[PBEsol] ScAlO3 (R32): cell volume per atom = 10.1 Å³/atom [experiment: ScAlO3 (Pnma): volume = 9.30 Å³/atom (283 K, diffraction)]
[PET-OMat-S (machine-learned potential)] Bi3Sb3Se4S2 (P3m1), neutral antimony vacancy (VSb) (site 3 of 3), relative to the pure elements, supercell of 36 atoms (remark: doubtful: it includes the strain energy of another functional's geometry): formation energy E_f = 0.50 eV
[PBE+rVV10L] GeSb2Te4 (GST124) (R-3m): theoretical bandgap = 0.00 eV
[rev-vdW-DF2] CrPS4 (chromium thiophosphate) (C2/m), 2D sheet, layer count 2: conduction band minimum below the vacuum level = 5.25 eV
[rev-vdW-DF2] TaWTe4 (P-6m2), neutral tellurium vacancy (VTe) (next to 3 W), 24-atom host supercell: D(E) averaged from about 0.4 eV below to about 0.4 eV above E_F = 0.520 states/eV per atom
[PET-OMat-S (machine-learned potential)] (100) RuNi2Si6 surface (I4/mmm), 7.8 Å slab: surface formation energy = 1.25 J m-2
[r2SCAN] CuAl (P4/mmm) (remark: doubtful: it includes the strain energy of another functional's geometry): formation enthalpy = -0.16 eV/atom [experiment: CuAl (C2/m): formation enthalpy = -9.5 kcal/mol (298 K)]
[PBEsol] (11-20) wurtzite aluminum nitride surface (P63mc), 4.7 Å slab: conduction band minimum below the vacuum level = 3.37 eV [experiment: AlN (P63mc): electron affinity = 1.9 eV]